{"compound": "Si2GeSn", "space_group": "P3m1", "system": "(11-20) surface, 8.2 Å film, hydrogen-capped", "method": "GGA-PBE", "theoretical E_g^dir [eV]": 1.717}
{"compound": "L10 NiCu", "space_group": "P4/mmm", "system": "(110) surface, 7.0 Å film", "method": "GGA-PBEsol", "mean distance to the closest neighbouring atom [Å]": 2.426, "z_max − z_min of the slab's atomic positions [Å]": 5.242, "shortest nearest-neighbor distance [Å]": 2.403}
{"compound": "rhombohedral GaTe", "space_group": "R3m", "system": "free-standing 2D crystal, 2 layers", "method": "DFT-LDA", "remark": "doubtful", "E_vac − E_CBM [eV]": 4.33}
{"compound": "TiNbRu2", "space_group": "Fm-3m", "system": "neutral Ti vacancy, 32-atom cell", "method": "GGA-PBE", "mean outward relaxation of the nearest neighbours around the defect [Å]": -0.002, "largest atomic shift in the host crystal [Å]": 0.074}
{"compound": "cubic O3SrTi", "space_group": "Pm-3m", "method": "DFT-LDA", "theoretical energy band gap [eV]": 1.67, "observed": "band gap = 3.25 eV (perovskite, indirect)"}
{"compound": "rhombohedral Al2BGaInP5", "space_group": "R3m", "method": "GFN1-xTB (tight binding)", "atomic volume [Å^3/atom]": 20.7}
{"compound": "Mn3Ir", "system": "(0001) film, about 8 Å thick, with Mg for the outermost Mn", "method": "GGA-PBEsol", "workfunction [eV]": 4.23}
{"compound": "hawleyite (CdS)", "method": "GGA-PBEsol", "atomic volume [Å^3/atom]": 24.8, "observed": "volume = 24.81 Å³/atom (diffraction)"}
{"compound": "GeSb2Se2Te2", "system": "neutral Te vacancy (3-fold site) in a sheet, 28-atom cell, from the pure elements", "method": "revTPSS", "remark": "doubtful: it includes the strain energy of another functional's geometry", "formation energy [eV]": 1.32}
{"compound": "CoPdNi", "space_group": "P3m1", "method": "GGA-PBE", "formation energy per atom [eV per atom]": 0.07}
{"compound": "rock-salt ScN", "space_group": "Fm-3m", "system": "(001) surface, 11.3 Å film", "method": "GGA-PBEsol", "surface energy σ [J/m^2]": 1.46}
{"compound": "monoclinic HfNbSe4", "space_group": "P2/m", "system": "free-standing 2D crystal, 1 layer", "method": "PBE+D3(BJ)", "cleaving energy [J/m^2]": 0.54}
{"compound": "hexagonal BiIn2", "space_group": "P6_3/mmc", "system": "neutral Bi(In) (14-fold site), 36-atom cell", "method": "DFT-LDA", "DOS within ~0.4 eV of E_F [states/eV per atom]": 0.467}
{"compound": "trigonal Al2AsGa2N3", "space_group": "P3m1", "system": "neutral V(As), 32-atom cell", "method": "GGA-PBE", "DOS within ~0.4 eV of E_F [states/eV per atom]": 0.143}
{"compound": "trigonal Ge3SSeTe", "space_group": "P3m1", "system": "(11-20) slab, 4.0 Å film", "method": "AM05", "E_vac − E_CBM [eV]": 3.81}
{"compound": "rhombohedral ordered GaP0.5As0.5", "space_group": "R3m", "system": "(11-20) slab, 7.8 Å film", "method": "PET-OMat-S (machine-learned potential)", "surface energy σ [J/m^2]": 0.62}